Pt7Mn (#123) by r²SCAN => formation energy from the elements -0.26 eV per atom
IrY2O6 (#14) by r²SCAN => volume per atom 13.0 Å³/atom
V2O5 (#12) by r²SCAN+D4 => modulus of rigidity 38 GPa, modulus of elasticity 97 GPa
Mo2ZnO7(101) surface (#4) by r²SCAN => surface energy 0.27 J/m^2
TaGaO4 (#109) by r²SCAN+U => formation energy from the elements -2.75 eV per atom
orthorhombic perovskite AlScO3 by first-order quasi-harmonic phonons in HSE06 (with r²SCAN's k-mesh correction) => vibrationally corrected HSE06 volume V at room temperature 9.36 Å³/atom, fraction of the positive contribution to thermal expansion canceled by modes with negative Grüneisen parameters at room temperature (HSE06) 0.00 % [measured: volume 9.30 Å³/atom (283 K, diffraction)]
InAu4Sb3 (#187) by r²SCAN+rVV10 => principal plasma energy ratio ħω_p,mid/ħω_p,max 1, solar absorptivity of a planar surface 25 %, daylight transmittance at a film thickness of 10 nm 21 %, plasmonic FOM (−Re ε/Im ε) at 633 nm 0.73, R(633 nm) 72 %, absolute reflectance anisotropy between polarizations at 633 nm 5 points
ordered Cd0.5Zn0.5Te (#122) by r²SCAN+rVV10 => bulk modulus K 47 GPa